Computed values

PbZr3O2 (C2/m) was studied in r2SCAN+rVV10, where its formation energy per atom equals -2.1 eV/atom. Ge3S5 (Pcca, no. 54) was studied in r2SCAN+rVV10, where its density ρ equals 2.98 g cm⁻³, its decomposition energy (negative if stable) equals 89 meV per atom and its E_coh equals 3.73 eV/atom. BiInNb3 (P-6m2, no. 187) was studied in r2SCAN+rVV10, where its largest local moment equals 0.20 μB, its μ0M equals 0.08 T, its absolute value of the spin polarization at EF equals 21 % and its energy of the lowest non-ferromagnetic order relative to the ferromagnetic state equals 6 meV per magnetic atom. InPtHf (F-43m, no. 216) was studied in r²SCAN, where its formation energy per atom equals -0.8 eV/atom. LiTiSCl3 (P-3) was studied in rev-vdW-DF2, where its formation energy per atom equals -1.7 eV/atom. GaMn2AgTe4 (C2, no. 5) was studied in r2SCAN+rVV10, where its modulus of rigidity (G) equals 14 GPa and its Young's modulus equals 34 GPa. GeRu2O5 (P2_1, no. 4) was studied in r²SCAN, where its magnetic moment per atom equals 0.0 μB/atom. V3LaO6 (P2_12_12_1, no. 19) was studied in r2SCAN+U (remark: the magnetic order is undecided), where its largest local moment equals 1.51 μB, its μ0M equals 0.00 T and its energy of the lowest non-ferromagnetic order relative to the ferromagnetic state equals -19 meV per magnetic atom. Y7B (R-3m, no. 166) was studied in r²SCAN, where its average volume per atom equals 31 Å^3/atom. Within r²SCAN, AlInSr2O5 (Pbcn, no. 60) is found to have a formation energy per atom of -2.8 eV/atom. Al2MgTeSe3 (P2/m, no. 10) was studied in r2SCAN+rVV10, where its bulk modulus B equals 32 GPa. The (010) surface of K3Na2SiP3 (P21/c) was studied in r²SCAN, where its surface energy per unit area equals 0.3 J m⁻². Within r²SCAN, Pd2Nb4Ca (P4_2/mnm, no. 136) is found to have an average volume per atom of 20 Å^3/atom. Within r²SCAN, In2FeSi (P4/nmm, no. 129) is found to have a density ρ of 7.14 g cm⁻³, an E_coh of 3.63 eV/atom and a DOS at EF of 0.29 per eV per atom. Within HSE, SrCa2LaMnFeNb2O12 (Cc) is found to have a HSE06-calculated average altermagnetic (AM) splitting of opposite-spin bands of 0.096 eV. a (110)-oriented S surface (Pa-3, no. 205) was studied in r2SCAN+D4, where its surface energy per unit area equals 0.1 J m⁻². Within r²SCAN, Mn4Ti5 (I4/mmm, no. 139) is found to have a formation energy per atom of 0.0 eV/atom. WAlBa3N5 (P2_1/c, no. 14) was studied in r²SCAN, where its magnetic moment per atom equals 0.0 μB/atom. Within r²SCAN, SrBS3 (P-1, no. 2) (spin polarisation off) is found to have a formation energy per atom of -1.2 eV/atom. Se (P4_1, no. 76) was studied in r2SCAN+rVV10, where its average volume per atom equals 29 Å^3/atom. In the lab, Se (P21/c) shows a volume of 28.47 Å³/atom (173 K, diffraction). AlSc2N3 (Imm2, no. 44) was studied in r²SCAN, where its density ρ equals 3.95 g cm⁻³, its decomposition energy (negative if stable) equals 45 meV per atom and its E_coh equals 6.29 eV/atom. Eu3Dy2Si3 (I4/m) was studied in r²SCAN, where its density ρ equals 6.79 g cm⁻³, its decomposition energy (negative if stable) equals 9 meV per atom and its DOS at EF equals 0.49 per eV per atom. Within revTPSS, Co4FeY (F-43m, no. 216) is found to have a largest local moment of 3.03 μB, a μ0M of 1.28 T, an absolute value of the spin polarization at EF of 75 % and an energy of the lowest non-ferromagnetic order relative to the ferromagnetic state of 89 meV per magnetic atom. Within r²SCAN, Ba2CuTe3 (C2/m) is found to have a magnetic moment per atom of 0.0 μB/atom. Within r²SCAN, a (110)-oriented NbFeCaSrO6 surface (Cc, no. 9) (remark: may be polar) is found to have a surface energy per unit area of 1.2 J m⁻². Zn2HfGeO6 (P21/c) was studied in r²SCAN, where its density ρ equals 6.31 g cm⁻³ and its decomposition energy (negative if stable) equals 50 meV per atom. Within HSE, ordered Cd0.5Zn0.5S (Pmc2_1, no. 26) is found to have a formation energy per atom of -0.9 eV/atom. Within HSEsol, In4CdI4Br2 (P4/mnc, no. 128) is found to have a magnetic moment per atom of 0.0 μB/atom. Within r²SCAN, Rh2BaSi2 (P2_1/c, no. 14) is found to have a theoretical band gap Eg of 0.0 eV. Within r2SCAN+U+rVV10, VAsO4F (P2_12_12_1, no. 19) is found to have a magnetic moment per atom of 0.1 μB/atom. CoAsO4 (I4_1md, no. 109) was studied in r2SCANh, where its magnetic moment per atom equals 0.0 μB/atom. Within r2SCAN+rVV10, Ni3BiN (I-4m2) is found to have a density ρ of 8.58 g cm⁻³, a decomposition energy (negative if stable) of 190 meV per atom, an E_coh of 4.23 eV/atom and a DOS at EF of 0.58 per eV per atom.